Simulation summary

Compound & Space group & Case & Theory & Result & experimental value \\
\hline
CaIn2Ni3 & #191 & - & DFT-LDA & density of states within about 0.2 eV of the Fermi level 0.397 states/eV per atom & - \\
Pt2Si & #71 & - & HSE & calculated band gap 0.00 eV & - \\
Al3Ni & #63 & - & vdW-DF-cx & calculated band gap 0.00 eV & Al3Ni (Pnma): band gap = 0 eV (metallic, no gap) \\
hexagonal TeZn & #186 & (0001) plane strained biaxially by -1.2% & GLLB-SC & calculated band gap 2.00 eV & TeZn (P63mc): band gap = 2.3 eV (nanostructure, micro-photoluminescence of single nanowires at room temperature) \\
CdIrSr2 & #8 & - & r²SCAN & bulk modulus 24 GPa & - \\
B2NiPt & #31 & lattice fixed to that of CoNiB2 & r²SCAN & density of states within about 0.2 eV of the Fermi level 0.316 states/eV per atom & - \\
Al4Ru2Sc3Ti3 & #139 & - & rMS-RPBEl & volume 17.0 Å³/atom & - \\
SeSr3Te2 & #164 & - & GGA-PBEsol & formation energy -1.84 eV/atom & - \\